We ran HSE06@PBE on Mo_{W} (q = 0) in WMoSe4 [#187] (24-atom simulation cell) and found that its computed largest energy gap near the Fermi level is 1.236 eV and its computed HOMO-LUMO gap is 1.236 eV. In experiments on Mo0.5W0.5Se2 (monolayer, P63/mmc), the optical gap is 1.57 eV (monolayer, 300 K, photoluminescence).
We ran HSE06@PBE on Ge substituting for Pb in rock-salt PbSe [Fm-3m] (1 in 16) and found that its computed largest energy gap near the Fermi level is 0.699 eV and its computed HOMO-LUMO gap is 0.699 eV. Experiment gives undoped PbSe (Fm-3m) a band gap of 0.28 eV (direct).
When Sb_{Sn} in Pb3SnO4 [#99] (substituted fraction x = 1/4) is calculated with LDA+U, the computed largest energy gap near the Fermi level is 0.817 eV and the computed HOMO-LUMO gap is 0.000 eV.
We ran rev-vdW-DF2 on Te_{i} (q = 0) in GeBi3SbTe7 [#156] (36-atom simulation cell) and found that its computed largest energy gap near the Fermi level is 0.205 eV and its computed HOMO-LUMO gap is 0.205 eV.
When a neutral P-on-As antisite (next to 2 Al and 2 In) in In2AlPAs2 [Cm] (36-atom cell) is calculated with PBE0, the computed largest energy gap near the Fermi level is 2.098 eV and the computed HOMO-LUMO gap is 2.098 eV.
When cuprite Cu2O is calculated with r2SCANh, the computed largest energy gap near the Fermi level is 1.563 eV and the computed HOMO-LUMO gap is 1.563 eV. Experimentally, it has a band gap of 2.2 eV (direct).
When N_{O} (site 1 of 2) in TiO2 [#74] (+3% equibiaxial strain parallel to (100), N doping level 2.78%) is calculated with HSE03 (remark: doubtful), the computed largest energy gap near the Fermi level is 2.058 eV. As measured, TiO2 (TiO2(B)) has a band gap of 3.0 eV (n-type).
When Ba2LaTaO6 [R-3] is calculated with RPBE, the computed largest energy gap near the Fermi level is 3.760 eV and the computed HOMO-LUMO gap is 3.760 eV.
When SnSiC2 [#186] is calculated with PBEsol+D3, the computed largest energy gap near the Fermi level is 1.551 eV and the computed HOMO-LUMO gap is 1.551 eV.
When V_{P} (q = 0) in InGaPAs [#160] (28-atom simulation cell) is calculated with PBE+D3(BJ), the computed largest energy gap near the Fermi level is 0.698 eV and the computed HOMO-LUMO gap is 0.000 eV.
When O_{i} (q = 0) in B1 MgO (54-atom simulation cell) is calculated with LDA, the computed largest energy gap near the Fermi level is 3.818 eV and the computed HOMO-LUMO gap is 3.818 eV. Measurements on undoped MgO (Fm-3m) find a band gap of 7.7 eV (direct, optical).
We ran HSE06 on InGa2Al3As2P4 [#1] and found that its computed largest energy gap near the Fermi level is 2.040 eV and its computed HOMO-LUMO gap is 2.040 eV.
When C_{N} (site 5 of 8) in SiGe5N8 [#6] (substituted fraction x = 1/16) is calculated with PBE0@PBE (remark: doubtful), the computed largest energy gap near the Fermi level is 2.754 eV.
We ran HSE06 on PbSbO2Cl [Cmcm] and found that its computed largest energy gap near the Fermi level is 2.864 eV and its computed HOMO-LUMO gap is 2.864 eV.
When V_{O} (q = 0) (3-fold site) in m-ZrO2 (24-atom simulation cell) is calculated with HSE06@PBE, the computed largest energy gap near the Fermi level is 3.815 eV and the computed HOMO-LUMO gap is 1.512 eV. Experiment gives undoped ZrO2 (P21/c) a band gap of 5.5 eV.
We ran PBEsol on SnGeSi14 [#111] and found that its computed largest energy gap near the Fermi level is 0.238 eV and its computed HOMO-LUMO gap is 0.238 eV.